Simulation summary

With DFT-PBE, we obtain for YSc5N6 (C2/m) a unit-cell edge length a of 14.14 Å, a unit cell dimension b of 3.245 Å, a c lattice constant of 6.496 Å, a D_calc of 4.552 g/cm^3, an avg. NN distance r_NN of 2.237 Å and a β (conventional cell) of 103.3 deg.
Calculations on B replacing Si (next to 3 Si and 1 Sn) in ordered Sn0.25Si0.75 (R3m) (sublattice concentration 1/21) with DFT-PBEsol yield a theoretical electronic gap between occupied and empty levels of 0.000 eV.
With DFT-PBEsol, we obtain for a Zr5C2N3(100) slab (C2/m) (film thickness 10.9 Å) a theoretical VBM–CBM gap of 0.00 eV.
Calculations on the (100) surface of In5P2As2Sb (I-4m2) (4.3 Å film) with DFT (LDA) yield an ionization potential (IP) of 4.97 eV.
Calculations on NaCdP (P63mc) with DFT-PBEsol yield a theoretical electronic gap between occupied and empty levels of 0.129 eV.
Calculations on a neutral Si-on-C antisite in Ge4Si3C (R3m) (32-atom supercell, referenced to the pure elements) with DFT (LDA) (remark: doubtful: it includes the strain energy of another functional's geometry) yield a formation energy of -3.22 eV.
In the lab, InSe (phase not stated) shows a formation enthalpy of -118 kJ/mol (298.15 K). With r²SCAN+D3(BJ), we obtain for β-indium monoselenide a ΔH_f of -0.67 eV per atom.
Calculations on NaLiNb2O6 (C2/c) with DFT-PBEsol yield a mean electronic dielectric constant ε_∞ of 3.961 and a directionally averaged long-wavelength refractive index of 1.990.
Calculations on Na substituting for Ta in TaWMoN3 (P3m1) (1 in 4) with PET-MAD-S 1.6 (machine-learned potential) yield a substitution energy of 0.50 eV.
Calculations on an ordered Ge0.25Si0.75(010) slab (Pmc2_1) (slab thickness 6.7 Å, H-passivated) with PET-OMAD-S (machine-learned potential) yield a surface formation energy with respect to the bulk and H2 molecules of 0.201 J m⁻².
With DFT-PBEsol, we obtain for SnPbF4 (P4/mmm) a bulk modulus K of 78 GPa.
With RPBE, we obtain for a neutral Si vacancy in SiC (silicon carbide) (I-4m2) (biaxial ε_∥ = +1% on (001), 32 atoms/cell) a total magnetization of the cell of 2 μB and a maximum local spin moment of 0.139 μB.
Calculations on Pb replacing Ta in TaNbC (P3m1) (25% Pb-doped) with DFT-PBEsol yield an average DOS within approximately ±0.4 eV of the Fermi level of 0.406 states/eV per atom.
Calculations on a neutral Mo vacancy in Mo2GaC MAX phase (P6_3/mmc) (32-atom supercell, referenced to the pure elements) with DFT-PBEsol yield a formation energy of 1.41 eV.
Calculations on Bi replacing Ta in a sheet of TaMoSe4 (25% Bi-doped) with DFT-r2SCAN yield an average DOS within approximately ±0.4 eV of the Fermi level of 0.325 states/eV per atom.
Calculations on Ge substituting for Al (next to 9 Al and 3 Cu) in Cu4Al3 (R-3m) (8.33% Ge) with DFT-PBEsol yield a unit-cell edge length a of 2.675 Å, a c lattice constant of 44.92 Å, an average nearest-neighbor distance at the 12-coordinate dopant site of 2.720 Å and a relative change in volume per atom of 0.153 %.
With DFT-PBEsol, we obtain for the (110) face of cubic diamond (carbon) (slab thickness 5.1 Å, H-passivated) an electron affinity (EA) of 1.11 eV.
As measured, CrCl3 (R-3) has an ordered moment of 2.86 μB (single crystal, for Cr, 5.5 K, single-crystal neutron diffraction). Calculations on rhombohedral chromium(III) chloride with DFT-r2SCAN yield a hole eff. mass (directional harmonic avg.) of 2.780 m0 and a maximum local spin moment of 2.956 μB.
With DFT-HSE06, we obtain for Cs2PbSnBr6 (P4/mmm) a theoretical VBM–CBM gap of 1.32 eV.
With DFT-PBE, we obtain for Pb replacing Li (site 2 of 2) in monoclinic lithium zirconate (C2/c) (sublattice concentration 1/12) a unit-cell edge length a of 5.802 Å, a unit cell dimension b of 9.161 Å, a c lattice constant of 5.526 Å, an average nearest-neighbor distance at the 6-coordinate dopant site of 2.571 Å and a relative change in volume per atom of 8.868 %.
With DFT-PBE, we obtain for an AgCuSn(001) slab (I4/mmm) (film thickness 12.8 Å) a surface formation energy of 0.43 J m⁻².
With DFT (LDA), we obtain for an ordered In0.2Ga0.8As(100) slab (Imm2) (film thickness 4.1 Å) a surface formation energy of 0.63 J m⁻².
With SevenNet-0 (machine-learned potential), we obtain for ordered Sn0.25Ge0.75O2 (P2/m) a max. Γ phonon freq. (computed cell) of 770.8 cm⁻¹.
With DFT-PBEsol, we obtain for Fe5Co2PtNi2 (P4mm) an average DOS within approximately ±0.4 eV of the Fermi level of 0.939 states/eV per atom, a spin polarization near the Fermi level of -49.21 % and a maximum local spin moment of 2.734 μB.
Calculations on Mg substituting for Ag in chalcopyrite AgInS2 (I-42d) (1 in 8) with DFT-r2SCAN yield a substitution energy of -1.54 eV.
Calculations on O replacing N in rock salt zirconium nitride (sublattice concentration 1/16) with DFT-PBEsol yield an average DOS within approximately ±0.4 eV of the Fermi level of 0.313 states/eV per atom.
Calculations on a CoCuAl(110) slab (I4mm) (film thickness 8.0 Å) with WC (remark: doubtful: it includes the strain energy of another functional's geometry) yield a surface formation energy of 2.19 J m⁻².
With DFT-PBE, we obtain for RuIrNiSi6 (Imm2) (remark: doubtful: it includes the strain energy of another functional's geometry) a ΔH_f of -0.36 eV per atom.
With DFT (LDA), we obtain for a nanosheet of Janus PtSSe (3 ML) (remark: doubtful) a work function of 5.81 eV.
With PBE0, we obtain for Y4MgZnSe8 (F-43m) a theoretical VBM–CBM gap of 2.28 eV.
Calculations on a neutral Si-on-Sn antisite (site 1 of 2) in ordered Sn0.4Si0.6C (Cm) (supercell of 30 atoms) with WC yield a theoretical widest DOS gap near the Fermi level E_F of 1.143 eV and a theoretical electronic gap between occupied and empty levels of 1.143 eV.
Calculations on the (11-20) surface of Mg2CdZnO4 (P3m1) (4.9 Å film) with DFT (LDA) yield a surface formation energy of 1.29 J m⁻².